PBEsol run on Ti-Ta-Nb-Al compound TiTaNbAl in F-43m, on the lattice of TiTaMoAl finished: computed electronic band gap = 0.00 eV
DD-PBE0 run on Bi5O12SbW in P1 finished: computed electronic band gap = 3.41 eV
rVV10 run on ZrSn3Te5Se3 in P1 finished: computed electronic band gap = 0.00 eV
B1WC run on LiLaS2 in I41/amd finished: computed electronic band gap = 3.07 eV
r2SCAN run on As3GaP2Sb4 in Imm2 finished: computed electronic band gap = 0.00 eV
r2SCAN run on mercury telluride (HgTe) in F-43m, +1.5% biaxial strain in the (110) plane finished: computed electronic band gap = 0.00 eV; vs experimental value: unstrained HgTe (F-43m): band gap 0.0 eV (300 K)
M06-SX run on Ga3AlN4 in Pmm2 finished: computed electronic band gap = 3.99 eV; vs experimental value: Al0.25Ga0.75N (alloy, amorphous): optical gap 4.1 eV (film, from transmission cutoff near 300 nm, UV-visible transmission)
LDA (VWN) run on rutile GeO2 in P42/mnm finished: computed electronic band gap = 1.62 eV; vs experimental value: band gap 4.68 eV (rutile, 10 K, optical absorption)
HISS run on ScZr2Al6 in P6/mmm finished: computed electronic band gap = 0.00 eV
HSE06 run on Ca2MgAsSb in Cmc21, at 2 GPa finished: computed electronic band gap = 1.60 eV
optB88-vdW run on Hg3S2Te2Zn in Pmm2 finished: computed electronic band gap = 0.00 eV
SOGGA run on beta-PbO2 in P42/mnm, +1.5% uniaxial strain along [100], other dimensions held finished: computed electronic band gap = 0.00 eV; vs experimental value: unstrained PbO2 (β, P42/mnm): optical gap 1.7 eV
LDA run on Mg-Pt-Ga compound MgPt6Ga in P4/mmm finished: computed electronic band gap = 0.00 eV
AM05 run on nickel zinc silicide (NiZnSi) in Pmmm finished: computed electronic band gap = 0.00 eV
r2SCAN run on magnesium cadmium zinc sulfide (Mg2Cd4ZnS7) in R3m, on the lattice of Mg2Cd4ZnSe7 finished: computed electronic band gap = 1.61 eV
r2SCAN+rVV10 run on sodium indium bromide (NaIn2Br3) in Immm finished: computed electronic band gap = 1.59 eV